Simulation summary

compound & symmetry & case & functional & calculated direct gap E$_g$,dir [eV] & experimental value \\
\hline
rhombohedral MgCdS$_2$ & #166 & (11$\bar{2}$0) facet, 15.2 Å thin film & PBE & 0.873 & - \\
monoclinic HfSSe & #12 & - & r2SCAN+rVV10 & 0.925 & - \\
CaFCl & P63/mmc & - & HSE06@PBE & 7.251 & - \\
GeBi2Te4 & R3m & - & RPBE & 0.370 & GeBi2Te4 (alloy, R-3m): band gap 0.18 eV (10 K, photon-energy-dependent ARPES) \\
orthorhombic Lu$_2$YN$_3$ & #71 & (010) facet, 9.6 Å thin film & HSE06 & 1.126 & - \\
hexagonal SnSSe & #186 & - & MS2 & 1.213 & - \\
Na2PbO2 & P212121 & (010) surface, 10.1 Å film & r2SCAN & 2.591 & - \\
InGa2P2Sb & P3m1 & (11-20) surface, 4.1 Å film & revPBE & 1.784 & - \\
cubic SnSe$_2$ (tin diselenide) & #227 & (001) facet, 11.1 Å thin film & PBE & 0.252 & SnSe2 (phase not stated): smallest direct gap 1.97 eV (single crystal, 77 K, allowed direct transitions, n-type, optical absorption) \\
low cristobalite (silica) & - & (001) facet, 5.2 Å thin film & HSE06@PBE & 5.364 & bulk SiO2 (P42/mnm): optical gap 8.75 eV (single crystal, 290 K, optical absorption threshold) \\
cubic CsCl (cesium chloride) & #221 & (110) facet, 16.8 Å thin film & HSE06@PBE & 5.743 & bulk CsCl (CsCl type, Pm-3m): band gap 8.3 eV (mostly low-temperature values) \\
monoclinic SnGeSb$_4$Te$_8$ & #8 & free-standing 2D crystal, 1-layer-thick film & HSE06+D3(BJ) & 0.551 & - \\
zinc-blende gallium nitride & #216 & (110) facet, 8.0 Å thin film & PBE0@PBE & 3.492 & bulk GaN (zincblende, F-43m): band gap 3.3 eV (0 K) \\
BiTeCl & P63mc & - & LDA & 1.052 & band gap 0.7 eV (polar hexagonal layered, optical spectroscopy) \\
tetragonal Na$_4$H$_3$F & #123 & (110) facet, 4.7 Å thin film & PBEsol+D3(BJ) & 3.322 & - \\
1T-HfSe2 & P-3m1 & sheet, 2 layers & rVV10 & 1.379 & bulk HfSe2 (1T, P-3m1): smallest direct gap 2.02 eV (reflectivity) \\
orthorhombic B$_3$N$_2$P & #44 & (100) facet, 5.5 Å thin film & HSE06@PBE & 3.014 & - \\
beta-TaNO & - & - & PBE0@PBE & 4.170 & smallest direct gap 2.67 eV (powder, optical) \\
monoclinic hafnium oxide & #14 & - & optB88-vdW & 4.043 & smallest direct gap 5.61 eV (monoclinic, powder, 300 K, diffuse reflectance) \\
rhombohedral HfSiC$_2$ & #160 & (11$\bar{2}$0) facet, 6.6 Å thin film & PBE & 0.834 & - \\
monoclinic Ge$_2$Sb$_2$Te$_5$ (GST) & #8 & (010) facet, 6.1 Å thin film & HSE06 & 0.993 & bulk Ge2Sb2Te5 (hexagonal, P-3m1): optical gap 0.5 eV \\
orthorhombic SnO$_2$ (tin dioxide) & #61 & (010) facet, 14.5 Å thin film & HSE03 & 2.877 & bulk SnO2 (P42/mnm): band gap 3.6 eV (300 K, optical) \\
GeBiSbTe4 & R3m & sheet, 2 layers & HSE06 & 0.779 & bulk GeBiSbTe4 (trigonal, R-3m): band gap 0.2 eV \\
tetragonal Zn$_5$Se$_4$Te & #119 & - & PBE & 0.907 & - \\